Calculated properties

DFT (LDA) predicts that a neutral Al-site vacancy (V$_\text{Al}$) (site 2 of 2) in In$_{3}$GaAl$_{2}$P$_{6}$ [No. 6] (24-atom cell, from the pure elements) (remark: doubtful: it includes the strain energy of another functional's geometry) has a defect formation energy of 4.97 eV.

DFT-PBEsol gives LaFeSi$_{2}$ [No. 11] a DOS within ~0.4 eV of E$_{F}$ of 0.578 states/eV per atom.

DFT-r2SCAN gives M'-LuTaO$_{4}$ a formation enthalpy of -3.55 eV per atom.

When undoped AgBr0.75I0.25 (alloy, Fm-3m) is measured, the band gap is 2.45 eV (4.2 K, analysis of the indirect optical absorption edge). DFT-PBEsol predicts that neutral Br on the I site (Br$_\text{I}$) in ordered AgBr$_{0.75}$I$_{0.25}$ [No. 121] (32-atom cell) has a calculated maximum gap around the Fermi energy of 0.945 eV and a calculated energy gap between occupied and unoccupied states of 0.945 eV.

DFT-r2SCAN predicts that the (010) surface of Hf3BSe3 [P21/m] (3.6 Å film) has an electron affinity χ of 4.16 eV.

r2SCAN+rVV10 gives a sheet of NbMo3S8 a DOS within ~0.4 eV of E$_{F}$ of 0.306 states/eV per atom.

DFT-PBEsol predicts that W incorporated on the Nb sublattice (W$_\text{Nb}$) (site 5 of 7) in HfNb$_{7}$C$_{6}$Si$_{2}$ [No. 156] (14.3% W) has a DOS within ~0.4 eV of E$_{F}$ of 0.380 states/eV per atom.

r2SCAN+SOC predicts that neutral interstitial N (N$_\text{i}$) in Ta$_{4}$Al$_{3}$ [No. 191] (28-atom cell) has a DOS within ~0.4 eV of E$_{F}$ of 0.615 states/eV per atom.

DFT-HSE06 predicts that neutral Sr on the Li site (Sr$_\text{Li}$) in Li$_{2}$SrSnSe$_{4}$ [No. 121] (32-atom cell, from the pure elements) (remark: doubtful: it includes the strain energy of another functional's geometry) has a defect formation energy of 0.34 eV.

DFT-r2SCAN gives the (010) face of Pb$_{2}$HgS$_{2}$I$_{2}$ [No. 12] (4.4 Å film) a surface formation energy of 0.16 J m⁻².

Measurements on YPtAs (P63/mmc) find a = 4.25, c = 15.165 Å (AlB2-derivative). DFT-r2SCAN gives YPtAs [No. 194] an a of 4.267 Å and a unit-cell parameter c of 15.37 Å.

EV93 predicts that Ti incorporated on the Zn sublattice (Ti$_\text{Zn}$) in ZnTe [No. 181] (1 in 12) has a total spin moment per cell of 2.006 Bohr magnetons and a highest spin magnetic moment among all atomic sites of 1.472 Bohr magnetons.

rSCAN gives Hf$_{9}$Se$_{2}$S$_{16}$ [No. 12] (middle pair) (remark: doubtful: it includes the strain energy of another functional's geometry) a pair interaction energy (negative = attractive) of -0.010 eV.

DFT-HSE06 gives a thin film exposing the (110) face of ScZr$_{4}$N$_{5}$ (about 10 Å thick ({210} on the underlying cubic axes), with O for the outermost N) a work function of 2.55 eV.

DFT-HSE06 gives the (100) surface of BaMgAu2Ga [I-4m2] (6.6 Å film) (remark: doubtful: it includes the strain energy of another functional's geometry) a surface formation energy of 0.72 J m⁻².

DFT-r2SCAN gives TiV$_{3}$ [No. 63] an atomic volume of 14.2 Å^3/atom.